| Compound | Symmetry | Case | Method | Remark | Mean atomic volume [Å³/atom] | measured |
|---|---|---|---|---|---|---|
| As$_{2}$Ga$_{4}$NP | Pmm2 | - | PBE+D3(BJ) | - | 19.8 | - |
| Sr$_{2}$NbPbO$_{6}$ (strontium niobium lead oxide) | P4/mmm | - | MACE-MPA-0 (machine-learned potential) | - | 15.5 | - |
| Y$_{3}$Sc$_{3}$InN$_{7}$ (yttrium scandium indium nitride) | R3m | (0001) biaxial strain, ε = -0.75% | GGA-PBEsol | - | 12.6 | - |
| ordered Ga$_{0.5}$Al$_{1.5}$O$_{3}$ | R3 | (0001) biaxial strain, ε = +0.8% | CHGNet 0.3.0 (machine-learned potential) | - | 9.1 | - |
| GeSiO4 | I-4 | -1.5% biaxial strain in the (110) plane | PET-OMat-S (machine-learned potential) | - | 15.6 | - |
| FeGaO$_{6}$Sb$_{2}$ | R3 | (0001) biaxial strain, ε = -1% | PET-OMat-S (machine-learned potential) | - | 13.1 | - |
| sellaite (magnesium fluoride) | - | +0.8% axial strain in the [110] direction | GGA-PBE | - | 11.3 | unstrained MgF2 (P42/mnm): volume 10.87 Å³/atom (diffraction) |
| intermetallic Ag$_{9}$InSn$_{2}$ | P-6m2 | (11-20) biaxial strain, ε = +2.4% | PET-OMat-S (machine-learned potential) | - | 20.3 | - |
| As$_{4}$Si$_{3}$ | P6$_{3}$/m | - | GGA-PBE | - | 25.5 | - |
| Cd$_{4}$MgSSe$_{4}$ | Imm2 | - | PBE+D3(BJ) | doubtful: the cell isn't fully relaxed | 27.6 | - |
| SnSiGe2 | R3m | -1.6% uniaxial strain along [0001] | GFN1-xTB (tight binding) | - | 25.2 | - |
| GeHfO$_{6}$Si | P2 | - | r2SCAN+rVV10 | - | 17.9 | - |
| intermetallic NiIr | Pm-3m | under 1.5 GPa pressure | GGA-PBE | - | 12.6 | - |
| C$_{3}$Si$_{2}$ | I-4m2 | - | GGA-PBE | - | 9.5 | - |
| InGaO$_{3}$ (indium gallium oxide) | R3c | - | GGA-PBEsol | - | 11.1 | InGaO3 (P63/mmc): volume 11.42 Å³/atom (diffraction) |
| MoN | P63/mmc | +3% biaxial strain in the (0001) plane | GGA-PBE | - | 10.5 | unstrained MoN (P63mc): volume 10.01 Å³/atom (diffraction) |